First-principles data

Task: estimate the G₀W₀@r²SCAN result for magnesium antimonate (space group P-31m, #162).
Answer: onset energy of fast electron-initiated impact ionization (G0W0) 13.89 eV, computed G₀W₀ bandgap Eg entering the impact ionisation rates 5.02 eV, hole energy at the onset of rapid impact ionization from G₀W₀ 8.1 eV and G0W0 quasiparticle lifetime of electrons 15 eV above the conduction band minimum 5.63 fs
Experiment gives MgSb2O6 (P42/mnm) an optical gap of 4.3 eV (powder, optical).

Q: What does hybrid DFT (HSE06) give for CuBe₂GaSe₄ (space group I-4, #82)?
A: The computed band gap Eg is 2.47 eV.

Task: estimate the r²SCAN+rVV10 result for SrGeN (space group P4/nmm, #129).
Answer: net spin moment 0.00 Bohr magnetons per atom

Q: What does r²SCAN with the coupling to phonons give for Ho3Tl4 (space group R-3)?
A: The γ (r2SCAN) is 19.57 mJ/(mol K²).

Task: estimate the an optimally tuned hybrid with spin-orbit coupling result for HgAuSeF (space group P2₁/m, #11).
Answer: computed band gap Eg 2.87 eV

Task: estimate the r²SCAN+U result for Li₄CoTeO₆ (space group C2, #5).
Answer: bulk modulus 96 GPa

Task: estimate the strained cells' levels (r²SCAN, without spin-orbit coupling) result for cubic ZnIn2S4 (space group Fd-3m) (temperature: 900, bands: hse06, carriers: holes, doping: 19).
Answer: deformation potential E_def of the valence band 1.1 eV

Task: estimate the G₀W₀@r²SCAN (with r²SCAN's spin-orbit coupling added) result for KAlTe₂ (space group I4/mcm, #140).
Answer: smallest direct bandgap in single-shot GW (G₀W₀) with spin–orbit effects 3.13 eV and computed Eg,dir − Eg (G0W0+SOC) 0.20 eV

Q: What does G₀W₀@HSE06 give for CdIn₂GeN₄ (space group I-42m, #121) (start: HSE06)?
A: The minimum direct G0W0 band gap (HSE06 starting point) is 1.47 eV and the smallest vertical gap relative to the band gap Eg, both from HSE06-based G₀W₀ is 0.00 eV.

Q: What does DFT (r2SCAN) give for a (0001) slab of LaHg₂ (space group P6/mmm, #191)?
A: The surface energy γ is 0.83 J/m².

Task: estimate the Boltzmann equation in r²SCAN result for CuGaTeS (space group Cc, #9).
Answer: off-diagonal share of the lattice thermal conductivity at 300 K from r2SCAN Boltzmann transport 0.97 %, lattice thermal conductivity anisotropy ratio κ_max/κ_min at 300 K (BTE, r2SCAN) 1.28, r2SCAN BTE phonon thermal conductivity κph in the direction of poorest heat conduction at 300 K 6.98 W m-1 K-1, average frequency-normalised phonon linewidth at 300 K (Boltzmann transport, r2SCAN) 1.87 % and r2SCAN direction-averaged lattice thermal conductivity κL at 300 K 7.95 W m-1 K-1

Task: estimate the G₀W₀@r²SCAN result for Ac₂BiTe (space group Pmmn, #59).
Answer: excited-electron lifetime at 2 eV from one-shot GW 4.8 fs, G0W0 electron inelastic mean free path at 2 eV 3.2 nm, G0W0 electron inelastic mean free path at 5 eV 0.5 nm, quasihole lifetime at 2 eV from one-shot GW 12.6 fs and hole IMFP at 2 eV (G0W0) 2.8 nm

Task: estimate the DD-RSH-CAM with spin-orbit coupling result for Ag₂ZnSiSeS₃ (space group Cm, #8).
Answer: computed band gap Eg 2.47 eV

Task: estimate the Boltzmann equation in r²SCAN result for Mg3CdS4 (space group Pmn21) (temperature: 300).
Answer: average lattice thermal conductivity at 300 K from the Boltzmann transport equation with r2SCAN 8.90 W m-1 K-1, r2SCAN BTE phonon thermal conductivity κph in the direction of poorest heat conduction at 300 K 7.93 W m-1 K-1, lattice thermal conductivity anisotropy ratio κ_max/κ_min at 300 K (BTE, r2SCAN) 1.19, average frequency-normalised phonon broadening at 300 K at the r2SCAN level 1.0 % and off-diagonal share of κ_lat at 300 K with the r2SCAN meta-GGA 2.15 %

Q: What does r²SCAN+rVV10 give for HgCd₂Te₃ (space group Cmc2₁, #36)?
A: The cell volume per atom is 34.7 Å³/atom.

Task: estimate the r²SCAN+rVV10 result for LiSnAs (space group R-3m, #166).
Answer: crystal density 5.06 g/cm^3, energy relative to competing phases -1 meV atom⁻¹, cohesive energy per atom 3.14 eV/atom and DOS at the Fermi level 0.04 per eV per atom